Simulation summary

Compound; Space group; Case; Theory; Computed band gap [eV]; measured
C2H3As; Cmc21, #36; -; HSE06+D3; 4.06; -
Fr3CuAg2As2; C2/m, #12; -; HSE06 hybrid DFT; 1.75; -
MnAu2Ag6; P-1, #2; +2% uniaxial strain along [100], other dimensions held; HSE06 hybrid DFT; 0.00; -
Pt5Cu2Ni; R-3m, #166; -; DFT (PBEsol); 0.00; -
ordered Mg0.5Zn0.5Ag2SiS4; Amm2, #38; -; r2SCANh; 2.37; -
ordered Ga2.5Al0.5NAs2; Cm, #8; +3% uniaxial strain along [001]; SCAN; 0.00; -
C3H9ClSi; P21/m, #11; +1.8% shear strain between [001] and [010]; rVV10; 5.61; -
Mo2CrRuN4; P-3m1, #164; -; PBEsol+DMFT; 0.00; -
AuLi8; I4/mmm, #139; -; r2SCAN meta-GGA; 0.00; -
silver gallium sulfide; R-3m, #166; -; HSE06 hybrid DFT; 1.83; AgGaS2 (I-42d): band gap 2.62 eV (298 K)
C34H42N6NiS4; P-1, #2; at 2 GPa; HSE06+D3(BJ); 1.21; -
Ni2AgSn6; C2/m, #12; -; vdW-DF-cx; 0.00; -
zinc telluride; P63/mmc, #194; at 6 GPa; r2SCAN meta-GGA; 0.00; ZnTe (F-43m) at ambient pressure: band gap 2.39 eV (2 K)
Li2MnSiSe4; I-4; -; HSE06 hybrid DFT; 3.42; -
C2N4O4S3; C2/c, #15; at 3 GPa; HSE06+D3(BJ); 2.50; -
Cs4RbLiO2Se; P4/mmm, #123; -; r2SCAN meta-GGA; 1.15; -